Simulation summary

In3AlGaAsSb4 in #8; PET-MAD-S 1.6 (machine-learned potential); volume: 31 Å³ per atom
CdHg2S3 (cadmium mercury sulfide) in #156; PBE+D3; calculated gap between filled and empty levels: 0.000 eV
PtSn4 in Ccce, (001) surface, 6.4 Å film; PBEsol; surface energy: 0.8 J/m²
B1 AlN (001), 14.2-Å-thick slab; LDA (remark: doubtful: it includes the strain energy of another functional's geometry); surface energy: 1.7 J/m²
β-InSe, nanosheet, layer count 1; LDA; ionization potential: 6.2 eV
GaAlAsSb in Pmm2; PET-OMAD-S (machine-learned potential); bulk modulus: 56 GPa
Na6AuCuO4 (sodium gold copper oxide) in #65, neutral Va_{Na} defect (site 2 of 4), 48 atoms per supercell, pure elements as reference; RPBE (remark: doubtful: it includes the strain energy of another functional's geometry); defect formation energy: 2.5 eV
MgSnO3 (magnesium tin oxide), slab cut parallel to the (0001) plane, roughly 10 Å in thickness, outermost Mg sites occupied by Ca; HSEsol; calculated smallest direct gap: 3.934 eV
ZnTa2O6 (zinc tantalum oxide) in #5, (001) facet, 17.5-Å-thick slab; PBEsol; ionization potential: 6.1 eV
VWN2 (vanadium tungsten nitride) in #187, O_{N} defect, 12.5% O-doped; PBEsol; density of states within about 0.4 eV of the Fermi level: 0.531 states/eV per atom
CsPbCl2F in #65; PBE (remark: doubtful: the cell and its end members may not have kept one structure); energy of mixing from CsPbF3 and CsPbCl3 in the Amm2 structure: 8.572 meV/atom
CdMnSe2 in Cm; r2SCAN; largest spin moment on one atom: 4.305 μB
PtCoO2 delafossite (11-20), 5.6-Å-thick slab; PBEsol; mean distance to the nearest neighbour: 1.874 Å; distance between the film's outermost nuclei: 4.185 Å; shortest distance between two atoms: 1.836 Å
BSbO4 (100) in #82, 7.2-Å-thick slab; r2SCAN; electron affinity: 3.5 eV
In2AlAs2Sb in Imm2; HSE06; calculated smallest direct gap: 0.686 eV
Bi4O4Cl3Br in #38, nanosheet, layer count 1; PBEsol+D3(BJ); electron affinity: 5.1 eV
InGaAsBi (11-20) in #160, 4.4-Å-thick slab; PBEsol; surface energy: 0.4 J/m²
Sn2GeSeTe2 in P3m1, (11-20) surface, 8.7 Å film; HSEsol; electron affinity: 4.0 eV
TiNiS2 (titanium nickel sulfide) in #44, (010) facet, 16.9-Å-thick slab; PBEsol; work function: 4.9 eV
Sc3InN4 (scandium indium nitride) in #166, (11-20) facet, 8.0-Å-thick slab; PBEsol; mean distance to the nearest neighbour: 2.137 Å; distance between the film's outermost nuclei: 6.504 Å; shortest distance between two atoms: 2.044 Å
HfZr2Ni3Al3 intermetallic in #38, (010) facet, 5.9-Å-thick slab; PBE; work function: 3.6 eV
HfTiSSe3 in Pm, sheet, 2 layers; r2SCAN+rVV10; work function: 5.5 eV
α-SnSe, nanosheet, layer count 1; HSE06@PBE (remark: doubtful: differences from other cells or methods may come from unequal k-meshes, smearings or other settings); electron affinity: 3.2 eV [experimental value: SnSe (orthorhombic (GeS-type, Pnma)): electron affinity = 4.03 eV ((100) face, photoemission plus optical absorption)]
GeSiO4 (110) in #109, 4.3-Å-thick slab; PBEsol; mean distance to the nearest neighbour: 1.752 Å; distance between the film's outermost nuclei: 4.028 Å; shortest distance between two atoms: 1.711 Å
WMoSe2Te2 in #156, neutral Te_{Se} defect (next to 3 Mo), 24-atom supercell; PBE+D3(BJ); calculated widest gap near the Fermi level: 0.580 eV; calculated gap between filled and empty levels: 0.580 eV
KAg2SbTe4 in #121; RPBE; hole mass (harmonic mean over directions): 0.519 m_e
FePt intermetallic in #166, (11-20) facet, 9.4-Å-thick slab; PBEsol; net moment: 1.6 μB per atom
Mn2GaAl intermetallic in #47, (110) facet, 13.0-Å-thick slab; WC (remark: doubtful: it includes the strain energy of another functional's geometry); surface energy: 1.8 J/m²
tetragonal KNbO3, N_{O} defect (6-fold site), substitution level 1/24; PBE; net spin moment of the cell: 1 μB; largest spin moment on one atom: 0.449 μB
Ag3In2Sn intermetallic in #123, Cd_{In} defect, substitution level 1/8; PBEsol (remark: doubtful); substitution energy: -0.2 eV
BaZrAl4Si4 (barium zirconium aluminum silicide) in #10; MACE-MPA-0 (machine-learned potential); elastic Debye temperature: 377.1 K
KMnBi intermetallic in #129; r2SCAN; lattice constant a: 4.759 Å; lattice constant c: 8.323 Å [experimental value: a = 4.747 Å (295 K, neutron powder diffraction)]